Simulation summary

Compound & Space group & System & lab value & Method & Remark & Calculated band gap [eV] \\
\hline
Ni4GeSi3 & Pm & -0.75% uniaxial strain along [001] & - & LDA & - & 0.00 \\
monoclinic MgNiO$_{2}$ & C2/m & - & - & HSEsol & not the ground state & 4.67 \\
MnTe & P63/mmc & +2% biaxial strain in the (0001) plane, other dimensions held & MnTe (P63/mmc): band gap 1.3 eV (roughly, an indirect gap, at liquid-helium temperature, on a bulk sample) & AM05 & - & 0.00 \\
tetragonal Au$_{3}$Co$_{3}$PdZn & P4mm & - & - & PBE & - & 0.00 \\
tetragonal GdNaO$_{2}$ & I4$_{1}$/amd & biaxial ε$_{∥}$ = +1%, (001) plane & - & r²SCAN0 & - & 6.15 \\
tetragonal CN$_{2}$Sr$_{6}$Te & P4/mmm & - & - & r2SCAN & - & 0.37 \\
Pd3Au3Sn2 & Pmm2 & -2.4% biaxial strain in the (001) plane & - & PBE & - & 0.00 \\
rhombohedral GaSSbTe$_{2}$ & R3m & - & - & HSEsol & - & 0.00 \\